First-principles data

formula	symmetry	case	measured	method	result
LaNi₂Rh₃	P6/mmm	-	-	r2SCAN	bulk modulus K 176 GPa
α-BaZn₂As₂	-	-	-	r2SCAN	calculated E_P at the smallest direct gap 0.00 eV
Zr₃AlN	Cmcm	-	-	r2SCAN	ħω_p (r²SCAN) 3.73 eV; r2SCAN resistivity of a square wire of width 8 nm at room temperature 21.6 uOhm cm; electrical resistivity due to phonon scattering at 77 K, calculated with Ziman's formula and the r2SCAN functional 3.80 uOhm cm; Drude relaxation time at room temperature (r2SCAN) 11.1 fs; phonon-limited (1/ρ)(dρ/dT) at room temperature from r2SCAN 0.389 % per K; ρ_max/ρ_min over crystal directions in r2SCAN 7.54
NiTiTeO₆	P4₂nm	-	-	Meep, on r2SCAN+U with the gap of HSE06	WGP extinction ratio at 248 nm 18.6 dB; transmission of the wire grid at 248 nm 54 %
SbSeBr	Pnma	(100) slab	-	r2SCAN+rVV10	E_surf 0.22 J/m^2
tetragonal Gd₂Mo₃O₁₂	-	U: 5, valence: 3	-	r2SCAN+U, with Gd³⁺ and U = 5 eV	r2SCAN+U bandgap with 4f electrons treated as valence 3.97 eV
MgZn₂S₃	Cmc2₁	-	-	r2SCAN+rVV10	E_form -1.19 eV/atom
monoclinic V₂O₃	-	-	-	r2SCAN+U with the gap of HSE06, with independent particles	film extinction coefficient at 365 nm 0.66; 365 nm refractive index (RI) of the film 2.41
MgMn₂SnO₆	R3	-	-	HSE06	calculated E_gap 1.24 eV
LaCuTe₂	R3̄m	-	-	r2SCAN	crystallographic density D_x 4.63 g/cm3; energy above the lowest-energy combination of other phases 246 meV atom⁻¹; E_coh 4.06 eV/atom
Ti₆Si₂B	P6̄2m	-	-	r2SCAN	magnetization M 0.00 μB per atom
ScPt2	I41/amd	(114) surface	-	r2SCAN	work function Φ 4.25 eV
YInS₃	Cmc2₁	-	-	HSE06+D3	calculated direct gap E_g^dir 2.83 eV; crystallographic density D_x 4.02 g/cm3; energy above the lowest-energy combination of other phases 82 meV atom⁻¹
Cu₄TiTe₄	P4̄3m	-	-	DD-r2SCANH with spin-orbit coupling	calculated E_gap 1.51 eV
Ca₄Al₆O₁₃	I4̄3m	temperature: 300, mass of: Ca, mass: 137.0	-	Boltzmann equation in r2SCAN, with Ca's mass set to 137	average frequency-normalised phonon broadening at room temperature from Boltzmann transport in r2SCAN with a modified mass for one element 1.42 %; relative weight of four-phonon processes in the scattering of heat-conducting phonons at room temperature after changing the mass of one atomic species (r2SCAN Boltzmann transport) 6.7 %
monoclinic Lu₂O₃	-	-	Lu2O3 (Ia-3): band gap = 5.5 eV (optical edge)	r2SCAN	calculated direct gap E_g^dir 4.57 eV